Computed values

Within r2SCAN + SOC, CB electrons in Bi2 O1 S2 (Cmc2$_{1}$) (remark: The undoped crystal's own electrons and holes change the coefficient by 10 μV/K or more up to 10¹⁸ per cm³ at 900 K, and the second set's often at heavier doping and lower temperature too. Those values hang on the gap, and on giving electrons and holes the same relaxation time. r2SCAN usually makes a gap too narrow. HSE06 gives these bands a gap of 1.29 eV) is found to have a maximum power factor per unit relaxation time (PF/τ) at room temperature of 4.3 ×10¹⁰ W/(m K² s), a maximum power factor per unit relaxation time (PF/τ) at 600 K of 15 ×10¹⁰ W/(m K² s) and a maximum power factor per unit relaxation time (PF/τ) at 900 K of 27 ×10¹⁰ W/(m K² s). Within r2SCAN and r2SCAN+rVV10, Ge1 O1 (Imm2) is found to have an ε$_{∞}$ of 3.91, an ε$_{ion}$ of 3.20, a refractive index n of 1.98, a birefringence magnitude of 0.463, a below-bandgap Fresnel reflectance of 0.108 and an electronic polarizability α$_{e}$ of 4.66 Å³ per formula unit. Experiment gives Ge1 O1 (amorphous) a refractive index of 1.78. Cu1 La1 S1 Te1 (P2$_{1}$/c) was studied in r²SCAN, where its lattice vibrational free energy at 50 K equals 25 meV/atom, its lattice vibrational free energy at 100 K equals 20 meV/atom, its lattice vibrational free energy at 200 K equals -4 meV/atom, its lattice vibrational free energy at 298 K equals -39 meV/atom, its lattice vibrational free energy at 600 K equals -189 meV/atom and its lattice vibrational free energy at 1000 K equals -448 meV/atom. Within HSE06 + SOC, electrons in Sb2AsS2 (C2/m) is found to have a maximum power factor per unit relaxation time (PF/τ) for Seebeck magnitudes ≥ 100 μV/K at room temperature of 5.1 ×10¹⁰ W/(m K² s) and a maximum power factor per unit relaxation time (PF/τ) for Seebeck magnitudes ≥ 100 μV/K at 600 K of 19 ×10¹⁰ W/(m K² s). Within HSE, Ag1 Bi2 S6 Sb1 (R3) is found to have an ε$_{∞}$ of 9.88, a refractive index n of 3.14, a birefringence magnitude of 0.170, a below-bandgap Fresnel reflectance of 0.268 and an electronic polarizability α$_{e}$ of 43.1 Å³ per formula unit. Within r²SCAN, C4 N4 Pt1 Rb2 (Imma) is found to have an ε$_{∞}$ of 2.58, an ε$_{ion}$ of 2.46, a refractive index n of 1.61, a birefringence magnitude of 0.081, a below-bandgap Fresnel reflectance of 0.054 and an electronic polarizability α$_{e}$ of 19.1 Å³ per formula unit. Within r2SCAN and r2SCAN+rVV10, Ba1 S4 Sr1 Zr1 (I4mm) (remark: has imaginary modes) is found to have an ε$_{∞}$ of 6.47, a refractive index n of 2.54, a birefringence magnitude of 0.132, a below-bandgap Fresnel reflectance of 0.190, an electronic polarizability α$_{e}$ of 29.0 Å³ per formula unit and a highest polar LO phonon frequency of 455 cm^-1. Al1 C1 Y1 (Cmcm) was studied in r²SCAN, where its dimensionless electron–phonon coupling (EPC) strength λ equals 0.18, its partial λ of the lowest three phonon branches relative to λ$_{tot}$ equals 24 %, its superconducting transition temperature equals 0.00 K, its anisotropic T$_{c}$ equals 0.00 K, its phonon-enhanced Sommerfeld coefficient equals 1.0 mJ/(K² mol of formula units) and its sum of the spin-up and spin-down DOS at the Fermi energy equals 0.12 per eV per atom. Cu2(OH)3Cl (P21/m) was studied in r2SCAN+rVV10, where its root-mean-square displacement of hydrogen atoms along a at 298 K equals 0.186 Å, its rms displacement u$_{rms}$ of H along [010] at T = 298 K equals 0.177 Å, its rms vibrational amplitude of hydrogen in the c direction at 298 K equals 0.129 Å, its root-mean-square displacement of chlorine atoms along a at 298 K equals 0.152 Å, its rms displacement u$_{rms}$ of Cl along [010] at T = 298 K equals 0.129 Å and its rms vibrational amplitude of chlorine in the c direction at 298 K equals 0.107 Å. Within r2SCAN+U, La2CrSbO7 (Imma) is found to have a root-mean-square displacement of antimony atoms along a at 298 K of 0.050 Å, an rms displacement u$_{rms}$ of Sb along [010] at T = 298 K of 0.051 Å, an rms vibrational amplitude of antimony in the c direction at 298 K of 0.051 Å, a root-mean-square displacement of oxygen atoms along a at 298 K of 0.074 Å, an rms displacement u$_{rms}$ of O along [010] at T = 298 K of 0.075 Å and an rms vibrational amplitude of oxygen in the c direction at 298 K of 0.075 Å. Within r²SCAN, Ca1 O7 Ti3 (Pnma) is found to have an rms atomic displacement of calcium per Cartesian direction at 0 K of 0.050 Å, an rms atomic displacement of titanium per Cartesian direction at 0 K of 0.040 Å and an rms atomic displacement of oxygen per Cartesian direction at 0 K of 0.060 Å. Fe1 La1 O6 Sn1 Zn1 (Pc) was studied in r2SCAN+U and HSE06, where its elastic constant C$_{44}$ equals 59.4 GPa, its elastic constant C$_{55}$ equals 79.6 GPa, its elastic constant C$_{66}$ equals 60.5 GPa, its elastic constant C$_{15}$ equals -5.2 GPa, its elastic constant C$_{25}$ equals -4.7 GPa and its elastic constant C$_{35}$ equals 6.4 GPa. PrIr2B2 (Fddd) was studied in r²SCAN, where its average phonon frequency of the Pr atoms equals 102 cm^-1, its average phonon frequency of the Ir atoms equals 145 cm^-1 and its average phonon frequency of the B atoms equals 512 cm^-1. Within r2SCAN+rVV10, Ba2 La1 Mn1 Se5 (Cmc2$_{1}$) (temperature: 300 K) is found to have a κ$_{L}$ of 1.1 W m⁻¹ K⁻¹, a lattice thermal conductivity κ$_{pure}$ of isotopically pure material of 1.1 W m⁻¹ K⁻¹, a lattice thermal conductivity at a grain size of 100 nm of 0.89 W m⁻¹ K⁻¹, a lattice thermal diffusivity of 0.81 mm²/s, a ρc_v of 1.33 MJ/(m³ K) and an anharmonic linewidth/frequency (heat-capacity-weighted, %) of 2.4. Ca5 Se1 Te4 (Immm) was studied in r2SCAN+rVV10, where its rms atomic displacement of calcium per Cartesian direction at 298 K equals 0.107 Å, its rms atomic displacement of tellurium per Cartesian direction at 298 K equals 0.097 Å and its rms atomic displacement of selenium per Cartesian direction at 298 K equals 0.101 Å. CB electrons in Ca1 Sn1 Sr1 (Pnma) was studied in HSE06 + SOC, where its maximum power factor per unit relaxation time (PF/τ) at room temperature equals 8.8 ×10¹⁰ W/(m K² s), its maximum power factor per unit relaxation time (PF/τ) at 600 K equals 27 ×10¹⁰ W/(m K² s) and its maximum power factor per unit relaxation time (PF/τ) at 900 K equals 48 ×10¹⁰ W/(m K² s). Ag2 Al1 As1 Se4 (I$\bar{4}$) was studied in r²SCAN, where its refractive index for light polarized perpendicular to the c axis equals 3.006 and its refractive index n$_{c}$ (E ∥ c) equals 2.974. Within r2SCAN+rVV10, BPS4 (I222) is found to have a heat capacity per unit mass at constant volume and 298 K of 0.676 kJ/(kg K). O11 P3 Ru1 Si1 (R$\bar{3}$c) (temperature: 600 K) was studied in r²SCAN, where its phononic part of the thermal conductivity for heat flow along the crystallographic a axis equals 2.7 W m⁻¹ K⁻¹, its lattice contribution to the b-axis thermal conductivity equals 2.7 W m⁻¹ K⁻¹ and its lattice thermal conductivity κ$_{l}$ in the c direction equals 2.9 W m⁻¹ K⁻¹. Within r²SCAN, ZnSc$_{2}$S$_{4}$ thiospinel is found to have an rms atomic displacement of zinc per Cartesian direction at 298 K of 0.097 Å, an rms atomic displacement of scandium per Cartesian direction at 298 K of 0.088 Å and an rms atomic displacement of sulfur per Cartesian direction at 298 K of 0.086 Å. defect chalcopyrite HgGa$_{2}$S$_{4}$ (I$\bar{4}$) was studied in r²SCAN, where its computed smallest direct gap including spin–orbit coupling (SOC) equals 2.04 eV. In the lab, HgGa2S4 (I-4) shows a smallest direct gap of 2.84 eV. As1 Sb3 Zr5 (P6$_{3}$/mcm) was studied in r²SCAN, where its rms atomic displacement of zirconium per Cartesian direction at 298 K equals 0.076 Å, its rms atomic displacement of antimony per Cartesian direction at 298 K equals 0.073 Å and its rms atomic displacement of arsenic per Cartesian direction at 298 K equals 0.076 Å. Within r²SCAN, Y2AlSi2 (Immm) is found to have a root-mean-square displacement of silicon atoms along a at 298 K of 0.074 Å, an rms displacement u$_{rms}$ of Si along [010] at T = 298 K of 0.074 Å and an rms vibrational amplitude of silicon in the c direction at 298 K of 0.077 Å. CdS (R3m) was studied in r2SCAN+rVV10 (remark: without LO-TO splitting), where its highest-frequency Γ mode without LO–TO splitting equals 301 cm^-1. Experiment gives CdS (F-43m) a highest zone-centre phonon of 246 cm⁻¹ (film, 4.1 nm, 100 K, in situ resonant Raman). Cr1 I6 Li1 Rb2 (C2/m) was studied in r2SCAN+U+rVV10, where its lattice vibrational free energy at 50 K equals 15 meV/atom, its lattice vibrational free energy at 100 K equals 5 meV/atom, its lattice vibrational free energy at 200 K equals -31 meV/atom, its lattice vibrational free energy at 298 K equals -78 meV/atom, its lattice vibrational free energy at 600 K equals -266 meV/atom and its lattice vibrational free energy at 1000 K equals -576 meV/atom. Within r²SCAN, Gd1 Li1 O12 P4 (C2/c) (temperature: 300 K) is found to have a κ$_{L}$ ∥ a (within one 100 nm grain) of 2.2 W m⁻¹ K⁻¹, a lattice thermal conductivity along the b axis within a single 100 nm grain of 2.3 W m⁻¹ K⁻¹ and an intragrain lattice thermal conductivity along c for a grain size of 100 nm of 1.9 W m⁻¹ K⁻¹. Within r²SCAN, Cu1 O3 Y1 (Pnma) (temperature: 600 K) is found to have a phononic part of the thermal conductivity for heat flow along the crystallographic a axis of 3.0 W m⁻¹ K⁻¹, a lattice contribution to the b-axis thermal conductivity of 6.7 W m⁻¹ K⁻¹ and a lattice thermal conductivity κ$_{l}$ in the c direction of 4.2 W m⁻¹ K⁻¹. Within r²SCAN, ScAl3N4 (Cm) is found to have an elastic constant C$_{11}$ of 296 GPa, an elastic constant C$_{12}$ of 122 GPa, an elastic constant C$_{13}$ of 120 GPa, an elastic constant C$_{22}$ of 341 GPa, an elastic constant C$_{23}$ of 125 GPa and an elastic constant C$_{33}$ of 331 GPa. Ca2 O8 Zr3 (C2/m) was studied in r²SCAN, where its ε$_{∞}$ equals 3.73, its ε$_{ion}$ equals 12.6, its refractive index n equals 1.93, its birefringence magnitude equals 0.212, its below-bandgap Fresnel reflectance equals 0.101 and its electronic polarizability α$_{e}$ equals 21.1 Å³ per formula unit. SrMnAsF (P4/nmm) (at 300 K) was studied in r²SCAN, where its κ$_{L}$ ∥ a (within one 100 nm grain) equals 5.5 W m⁻¹ K⁻¹, its lattice thermal conductivity along the b axis within a single 100 nm grain equals 5.5 W m⁻¹ K⁻¹ and its intragrain lattice thermal conductivity along c for a grain size of 100 nm equals 2.5 W m⁻¹ K⁻¹. CB electrons in Ag2 Al1 Au1 F6 (C2/m) was studied in r2SCAN + SOC, where its thermoelectric power at 900 K and a carrier density of 1e+18 cm⁻³ equals -686 μV K⁻¹, its thermoelectric power at 900 K and a carrier density of 1e+19 cm⁻³ equals -488 μV K⁻¹, its thermoelectric power at 900 K and a carrier density of 1e+20 cm⁻³ equals -293 μV K⁻¹ and its thermoelectric power at 900 K and a carrier density of 1e+21 cm⁻³ equals -120 μV K⁻¹. Within HSE06 + SOC, hole transport in Al2 O5 Ti1 (Cmc2$_{1}$) is found to have a thermoelectric power at room temperature and a carrier density of 1e+18 cm⁻³ of 722 μV K⁻¹, a thermoelectric power at room temperature and a carrier density of 1e+19 cm⁻³ of 525 μV K⁻¹, a thermoelectric power at room temperature and a carrier density of 1e+20 cm⁻³ of 331 μV K⁻¹ and a thermoelectric power at room temperature and a carrier density of 1e+21 cm⁻³ of 164 μV K⁻¹.